DFT results

Calculations on InB2N2P in No. 156 with r2SCAN+D3(BJ) yield a theoretical band gap Eg of 0.00 eV.

Calculations on ZnSiAs2 in No. 160 with revPBE yield a theoretical band gap Eg of 0.00 eV. In the lab, ZnSiAs2 (I-42d) shows a band gap of 1.7 eV.

Calculations on BN in No. 187 with r2SCANh yield a theoretical band gap Eg of 5.61 eV. In experiments on it, the optical gap is 6.04 eV (deep-UV cryogenic micro-photoluminescence of the exciton).

Calculations on Cd4Se3Te in No. 8 with HSE06@PBE yield a theoretical band gap Eg of 1.05 eV.

With DFT (PBEsol), we obtain for kyanite (Al2SiO5) a theoretical band gap Eg of 5.64 eV. In experiments on it, the band gap is 9.4 eV (kyanite, 300 K, normal-incidence specular reflectance).

Calculations on Sc2CO in R-3m (+1.6% biaxial strain in the (0001) plane, other dimensions held) with r2SCAN meta-GGA (remark: doubtful: the gap is so narrow that the bands may be crossed or inverted) yield a theoretical band gap Eg of 0.09 eV.

With mBJ, we obtain for pyrite-type HAlO2 (started as P213) a theoretical band gap Eg of 7.18 eV.

With GW (G0W0 from PBE), we obtain for tausonite (SrTiO3) (+1.5% biaxial strain in the (001) plane) a theoretical band gap Eg of 3.19 eV. Experimentally, unstrained SrTiO3 (Pm-3m) has a band gap of 3.2 eV (298 K).

With GW (G0W0 from PBE), we obtain for B3 AlSb (+1.6% biaxial strain in the (001) plane) a theoretical band gap Eg of 1.53 eV. Experimentally, unstrained AlSb (F-43m) has a band gap of 1.6 eV (300 K).

Calculations on monoclinic NiWO4 (-3% biaxial strain in the (100) plane, other dimensions held) with DFT (PBE) yield a theoretical band gap Eg of 0.44 eV. In experiments on unstrained NiWO4 (monoclinic wolframite, P2/c), the band gap is 3.0 eV (powder, 300 K, optical absorption).

With HSE06@PBE, we obtain for SrNb2O6 in P4/mmm (+0.75% biaxial strain in the (001) plane) a theoretical band gap Eg of 3.43 eV. In the lab, unstrained SrNb2O6 (P21/c) shows a band gap of 4.18 eV (powder, UV-vis diffuse reflectance absorption edge).

With DFT (PBE), we obtain for MoTaSi2 in No. 25 (at 2.5 GPa) a theoretical band gap Eg of 0.00 eV.